Computed values

According to HSE06, the ZrRhAs(110) surface (F-43m) (4.3 Å thick film) has a VBM depth below vacuum of 4.1 eV.

At the OFR2 level, Fe3Al2Si3 (P-1) shows a theoretical largest eigenvalue gap in the neighborhood of the Fermi level of 0.312 eV and a theoretical ε(lowest unoccupied) − ε(highest occupied) of 0.312 eV. When it is measured, the band gap is 0.18 eV (polycrystal, Arrhenius plot of resistivity).

According to r²SCAN+rVV10, the (010) surface of Mo3Ag (Cmmm) (8.7 Å film) has a density of states within about 0.2 eV of the Fermi energy of 0.784 states/eV per atom.

At the HSE06 level, CaRuO3 (Pnma) (remark: doubtful: it includes the strain energy of another functional's geometry) shows a ΔHf of -1.9 eV atom⁻¹.

At the r2SCAN level, neutral F_i in BaCoSe2O8 (R-3) (36 atoms per supercell) shows a largest host-atom relaxation distance of 0.739 Å.

According to PBEsol, S_Se (site 1 of 8) in a sheet of Hf3Ti2Se8Te2 (1 in every 16 substituted) (remark: doubtful) has a vacuum work function of 5.1 eV.

According to HSE12, the La4N2O3(010) surface (C2/m) (7.3 Å thick film) has an E_vac − E_CBM of 1.2 eV.

At the HSE06 level, Fe13Ir3 (P4/mmm) shows an atomic volume of 13 Å³ per atom.

At the HSE06+D3(BJ) level, a 2D sheet of PbCdBr2I2 (C2/m) (N = 3 layers) shows an E_vac − E_CBM of 3.5 eV.

At the HISS level, In2Al2PAs3 (P-4m2) shows a theoretical largest eigenvalue gap in the neighborhood of the Fermi level of 2.145 eV and a theoretical ε(lowest unoccupied) − ε(highest occupied) of 2.145 eV.

At the PBEsol level, neutral Ga_Sc (14-fold site) in Sc5Ga2Si (Fmmm) (32 atoms per supercell) (remark: doubtful: it relaxed to a cell whose proportions differ from the given one's by over 8%) shows a density of states within about 0.4 eV of the Fermi energy of 1.016 states/eV per atom.

At the MACE-MPA-0 (machine-learned potential) level, neutral H_i in CsC2O2 (C2/m) (40-atom supercell, referenced to the pure elements) (remark: doubtful: it relaxed to a cell whose proportions differ from the given one's by over 8%) shows a formation enthalpy of 0.3 eV.

According to HSE06, zircon-type lutetium orthovanadate (I41/amd) has a strong-absorption edge at α = 10 × 10⁴ cm⁻¹ of 5.401 eV, a reflectance at 589 nm of 11.61 %, a refractive index at a wavelength of 589 nm of 2.034, an imaginary part of the refractive index at 589 nm of 0.000, a refractive index at a wavelength of 193 nm of 2.376 and an imaginary part of the refractive index at 193 nm of 0.727.

According to HSE06, the Ru5AuGa6(001) surface (Immm) (12.7 Å thick film) (remark: doubtful) has a vacuum work function of 4.7 eV.

According to r2SCAN, Zr2Ti2Nb2Ni9 (P1) has an atomic volume of 14 Å³ per atom.

At the PET-OMAD-S+D3(BJ) (machine-learned potential) level, Li8Ba2BiSb3 (Pm) shows a ΔHf of -0.8 eV atom⁻¹.

At the r2SCAN level, Fr2Se (Fm-3m) (remark: doubtful) shows a hole effective mass mh* harmonically averaged over directions of 1.805 m0.

At the HSE06 level, Cd substituting for Ga (site 3 of 6) in Ga6AlP3As4 (Cm) (1 in 18) shows a theoretical ε(lowest unoccupied) − ε(highest occupied) of 0.000 eV.

At the optPBE-vdW level, Au3Al (Fmmm) shows a density of states within about 0.4 eV of the Fermi energy of 0.289 states/eV per atom.

According to revTPSS, neutral Li_i in Mg2CoWO6 (R3) (40 atoms per supercell) has a M_tot per cell of 11 Bohr magnetons and a maximum local spin moment of 2.475 Bohr magnetons.

According to PBE0, Na_Li in K2Li2RhO4 (C2/m) (12.5% Na substitution) has a M_tot per cell of 4 Bohr magnetons and a maximum local spin moment of 0.627 Bohr magnetons.

According to WC, a (110) thin film of LuCd (about 13 Å thick, with palladium in place of the outermost cadmium) has a vacuum work function of 2.9 eV.

At the optB88-vdW level, neutral Vac_Ta (next to 4 Nb and 4 Ta) in Ta4Nb3 (R-3m) (28 atoms per supercell) shows a density of states within about 0.4 eV of the Fermi energy of 1.254 states/eV per atom.

According to r²SCAN+D3(BJ)-ATM, a neutral H interstitial in Nb2Te (P4/nmm) (24-atom cell) has a density of states within about 0.4 eV of the Fermi energy of 0.615 states/eV per atom.

According to r²SCAN+D3(BJ), P substituting for Ga in hexagonal GaTe (P63/mmc) (6.25% P) has a theoretical largest eigenvalue gap in the neighborhood of the Fermi level of 0.704 eV and a theoretical ε(lowest unoccupied) − ε(highest occupied) of 0.704 eV. Measurements on GaTe (P63/mmc) find a smallest direct gap of 1.45 eV (film, optical transmission).

At the HSE06 level, FrAlPo2 (C2/c) shows an atomic volume of 46 Å³ per atom.

According to WC, neutral Vac_Zn in a sheet of MgZnBi (24-atom supercell, referenced to the pure elements) (remark: doubtful: it includes the strain energy of another functional's geometry) has a formation enthalpy of -0.3 eV.

According to SOGGA, NbVW2Ti4C8 (C2/m) (remark: doubtful: it includes the strain energy of another functional's geometry) has a ΔHf of -0.6 eV atom⁻¹.

According to rVV10, WSnS3Se (Pmm2) (remark: doubtful: the k-mesh, or the interpolation on it, may be too coarse) has a lattice parameter a of 3.452 Å, a unit-cell parameter b of 11.26 Å and a cell parameter along the c axis of 6.855 Å.

At the HSEsol level, neutral Te_S (site 2 of 5) in ZrMo3S5Te3 (P3m1) (36 atoms per supercell) (remark: doubtful) shows a M_tot per cell of 2.267 Bohr magnetons.

At the PBEsol level, neutral Vac_Co (site 1 of 5) in Co5NiAg2 (Cm) (24-atom supercell, referenced to the pure elements) shows a formation enthalpy of 1.1 eV.

According to r2SCAN, the LaOH(110) surface (F-43m) (9.9 Å thick film) has a VBM depth below vacuum of 4.5 eV.